ordered W<sub>0.75</sub>Mo<sub>0.25</sub>S<sub>2</sub> in P-6m2, #187 | GFN1-xTB (tight binding) (remark: doubtful: it relaxed to a cell whose proportions differ from the given one's by over 8%) | calculated energy band gap 0.81 eV; vs measured: W0.75Mo0.25S2 (alloy, P63/mmc): band gap 2.27 eV (1 layer, 300 K, scanning tunnelling spectroscopy)
Rb2WCl6 in Fm-3m | hybrid DFT (HSE06) | calculated energy band gap 0.00 eV
beta-HGaO<sub>2</sub> in Pmn2<sub>1</sub>, #31, under an applied pressure of 10 GPa | DFT (PBE) | calculated energy band gap 3.66 eV; vs measured: HGaO2 (Pnma): band gap 4.9 eV (nanostructure, UV-vis absorption)
Al<sub>4</sub>N<sub>3</sub>F<sub>3</sub> in C2, #5, (001)-plane biaxial strain: +2% | GW (G0W0 from PBEsol) | calculated energy band gap 4.69 eV
InAlPAs in R3m, #160, (0001)-plane biaxial strain: +2% | HSE06@PBE | calculated energy band gap 1.43 eV
ordered GaSe<sub>0.5</sub>S<sub>0.5</sub> in P3m1, #156, under biaxial strain of -4.5% in the (0001) plane, other dimensions fixed | PBE+D3(BJ) | calculated energy band gap 1.38 eV
GeSSe, sheet | hybrid DFT (HSE06) (remark: doubtful: the step to a band edge, which was taken from another method's bands, may not hold here) | calculated energy band gap 0.67 eV
mercury magnesium telluride (HgMg<sub>2</sub>Te<sub>3</sub>) in P3m1, #156 | PBE+D3(BJ) | calculated energy band gap 0.71 eV